Simulation summary

Formula  Symmetry  Case  Theory  Remark  Result  experiment
PbHfO3  I4/m  -  HSE06@PBE  -  theoretical minimum direct energy gap 3.395 eV  PbHfO3 (perovskite, Pbam): band gap 3.4 eV (optical measurement)
W4Mo  C2/m  -  DFT (PBEsol)  -  theoretical band gap E_g 0.00 eV  -
RbBiO2  R-3m  -  DFT (PBE)  -  theoretical minimum direct energy gap 1.647 eV  -
Sc4GaN5  I4/mmm  -  PET-OMAD-S (machine-learned potential)  -  mean atomic volume 10.9 Å³ per atom  -
InOCl  -  two-dimensional crystal, +1.2% biaxial strain in its plane  DFT (PBE)  -  mean distance to the closest neighbouring atom 2.316 Å; thickness between the outermost atoms 5.618 Å; d_min(O–first shell) 2.192 Å; longest center-to-vertex distance in the O coordination polyhedron 2.261 Å  -
W4GeSi7  Amm2  at 8 GPa  r2SCAN meta-GGA  -  lattice parameter a 9.020 Å; unit-cell edge length b 4.508 Å; lattice parameter c 7.777 Å; density 10.55 g/cm³; mean distance to the closest neighbouring atom 2.574 Å; d_min(Si–first shell) 2.564 Å  -
MgZn7O8  C2/m  -0.5% biaxial strain in the (001) plane  rigid-ion Morse (force field)  -  E(ε) − E(0) 0.527 meV/atom; average in-plane stress (σ_xx + σ_yy)/2 (tensile > 0) -1.891 GPa  -
Li4PdCdGa2  R3m  -  DFT (PBE)  -  ΔE_f -0.41 eV per atom  -
rhodochrosite (MnCO3)  -  spins alternating (0001) planes  DFT (PBE)  -  mean atomic volume 10.6 Å³ per atom  MnCO3 (R-3c): volume 10.29 Å³/atom (295 K, diffraction)
Mn3TeO6  R-3  -1% biaxial strain in the (0001) plane  MACE-MPA-0 (machine-learned potential)  not the ground state  E(ε) − E(0) 1.627 meV/atom; average in-plane stress (σ_xx + σ_yy)/2 (tensile > 0) -2.052 GPa  -
InGa2SbAs2  P3m1  -  PET-OMAD-S (machine-learned potential)  -  B_0 54 GPa  -
GeSSe  P-3m1  -0.75% biaxial strain in the (0001) plane  PBE+D3(BJ)  -  perpendicular strain ε_⊥ along the (0001) normal 0.602 %  -